Measurements on GaP (F-43m) find a bulk modulus of 88.7 GPa. optB88-vdW predicts that GaP (space group P63/mmc) has a bulk modulus K of 42 GPa.
PBE predicts that Ni3Fe (space group I4/mmm) (remark: doubtful: it includes the strain energy of another functional's geometry) has an E_form of -0.07 eV/atom.
PBE+D3(BJ) gives Sb2SiO5 (space group Imm2) an effective mass of electrons of 0.56 m₀.
PBE predicts that Mg3Au3GaSb (space group R3m) has an E_form of -0.31 eV/atom.
SCAN predicts that Sr3Hf2SnO9 (space group P4/mmm) has an effective mass of electrons of 0.43 m₀.
PBEsol predicts that BaCoSnTe4 (space group I-4) has a magnetic moment per atom of 0.42 μB/atom.
In the lab, Al2O3 (Pna21) shows a volume of 8.97 Å³/atom (diffraction). rigid-ion Morse (force field) gives kappa-Al2O3 a cell volume per atom of 8.7 A^3/atom.
PBE gives GeSiO4 (space group Cmmm) (+1% uniaxial deformation along [100]) an E(ε) − E(0) of 1.030 meV per atom and a tension-positive uniaxial stress of 4.195 GPa.
PBE predicts that Pb4Se3S (space group Pm-3m) has a calculated E_g (direct) of 0.321 eV.
PBEsol predicts that IrCoGe (space group P63/mmc) has a lattice parameter a of 4.036 angstrom, a cell length c of 5.367 angstrom, a theoretical density of 14.21 g/cm3, an average nearest-neighbour interatomic distance of 2.448 angstrom, a shortest Co–X distance (X in the first shell) of 2.330 angstrom and a longest center-to-vertex distance in the Co coordination polyhedron of 2.330 angstrom.
PBE gives VW (space group Cmmm) (-1% biaxial strain in the (001) plane) (remark: doubtful: it includes the strain energy of another functional's geometry) an E(ε) − E(0) of 9.862 meV per atom.
r2SCAN predicts that Ge3Si5 (space group P3m1) has an E_form of 0.03 eV/atom.
Measurements on InAs (F-43m) find a volume of 27.79 Å³/atom (diffraction). GFN1-xTB (tight binding) gives 2H-InAs a cell volume per atom of 28.1 A^3/atom.
PBEsol predicts that a nanosheet of TeMoO6 (strained +1.5% along both in-plane axes) has an average nearest-neighbour interatomic distance of 1.819 angstrom, a height difference Δz between the highest and lowest atoms of 6.248 angstrom and a longest center-to-vertex distance in the Te coordination polyhedron of 2.002 angstrom.
LDA predicts that TiSiS2 (space group Pmm2) (remark: doubtful: it includes the strain energy of another functional's geometry) has an E_form of -0.82 eV/atom.
PBEsol gives NiO (space group P42/mnm) a DOS within ~0.2 eV of E_F of 1.097 states/eV per atom.
PBEsol gives Pb2SnTiO6 (space group P4mm) a theoretical density of 8.626 g/cm3, an average nearest-neighbour interatomic distance of 2.079 angstrom, a lattice parameter a of 3.992 angstrom, a cell length c of 8.176 angstrom and an average distance from the Sn site to its 5 nearest neighbors of 2.023 angstrom.
PBEsol predicts that LiGaGe (space group P63mc) (under biaxial strain of -1% in the (0001) plane) has an E(ε) − E(0) of 1.792 meV per atom and a ⟨σ_∥⟩ (tension positive) of -1.676 GPa.
PBE predicts that GeSc2S2Te2 (space group I-4m2) (using the GeAs2S2Te2 cell parameters) has an average nearest-neighbour interatomic distance of 2.689 angstrom and an average distance from the Sc site to its 6 nearest neighbors of 2.791 angstrom.
MACE-MPA-0 (machine-learned potential) predicts that InTi2N (space group P63/mmc) has an E_form of -1.12 eV/atom.
r2SCAN gives PbSc4Te7 (space group P-3m1) (remark: doubtful: it includes the strain energy of another functional's geometry) an E_form of -1.23 eV/atom.
revTPSS gives WSeO6 (space group Cmm2) (using the WMoO6 cell parameters) a DOS within ~0.4 eV of E_F of 0.266 states/eV per atom.
GW (G0W0@PBE) gives In3GaTeSe3 (space group P3m1) a calculated E_g (direct) of 0.539 eV.
PBE predicts that Fe3Rh2Ge (space group Fd-3m) has a magnetic moment per atom of 1.67 μB/atom.
Experimentally, SiO2 (amorphous) has an electron mass of 0.5 m_e (film, tunnelling effective mass, thermally grown thin oxide, Fowler-Nordheim tunnelling). revPBE predicts that α-quartz SiO2 (space group P3121) (+2.4% biaxial strain in the (0001) plane) has an effective mass of electrons of 0.51 m₀.
PBEsol gives Ta2WMo2 (space group Fmmm) a longest center-to-vertex distance in the Mo coordination polyhedron of 3.202 angstrom.
PBEsol gives TaTiC (space group P-3m1) a cell volume per atom of 13.2 A^3/atom.
LDA predicts that CeB3C3 (space group R3m) has a cell volume per atom of 9.2 A^3/atom.
vdW-DF-cx gives ZrMo2O8 (space group C2/c) (-1.5% biaxial strain in the (010) plane) a calculated E_g (direct) of 2.898 eV.
PBE predicts that V6Pd16Ge7 (space group I-42m) has a lattice parameter a of 8.599 angstrom and a cell length c of 12.26 angstrom.
PBE predicts that Si2CGe (space group P-4m2) (+2% biaxial strain in the (001) plane, other dimensions held) has a lowest optical-branch frequency at the BZ center (negative for an imaginary mode) of 153.5 cm⁻¹.
r2SCAN gives löllingite-type RuAs2 (at p = 4 GPa) a lowest optical-branch frequency at the BZ center (negative for an imaginary mode) of 136.7 cm⁻¹.